First-principles data

When ordered Y₃Sc₀.₅In₀.₅N₄ [C2/m] is calculated with PET-MAD-S 1.6 (machine-learned potential) (remark: without LO-TO splitting), the highest-frequency Γ mode without LO–TO splitting is 579 cm^-1. When α-titanium (+1.5% strain along the [11̄00] axis, no transverse cell relaxation) is calculated with MEAM (force field) (remark: without LO-TO splitting), the highest-frequency Γ mode without LO–TO splitting is 251 cm^-1. When Cu₂CaSnSe₄ [I4̄2m] is calculated with MACE-MPA-0 (machine-learned potential) (remark: without LO-TO splitting), the highest-frequency Γ mode without LO–TO splitting is 215 cm^-1. We ran r2SCAN+D3(BJ) on HfTiS4 [P-3m1] (-2% biaxial strain in the (0001) plane) (remark: without LO-TO splitting) and found that its highest-frequency Γ mode without LO–TO splitting is 389 cm^-1. We ran DFT-PBE on PbSiC₂ [P4̄m2] (keeping the SnSiC₂ lattice) (remark: without LO-TO splitting) and found that its highest-frequency Γ mode without LO–TO splitting is 726 cm^-1. We ran DFT-PBE on a 2D slab of carbon (C) (uniaxially strained by +1.5% along a shortest lattice vector) (remark: without LO-TO splitting) and found that its highest-frequency Γ mode without LO–TO splitting is 1543 cm^-1. When lead scandium niobate (Pb₂ScNbO₆) [P4/mmm] is calculated with SevenNet-l3i5 (machine-learned potential) (remark: without LO-TO splitting), the highest-frequency Γ mode without LO–TO splitting is 713 cm^-1. When ZrSiS [P4/nmm] is calculated with RPBE (remark: without LO-TO splitting), the highest-frequency Γ mode without LO–TO splitting is 337 cm^-1. As measured, it has a highest zone-centre phonon of 347 cm⁻¹ (tetragonal PbFCl-type, single crystal, 300 K, Raman spectroscopy).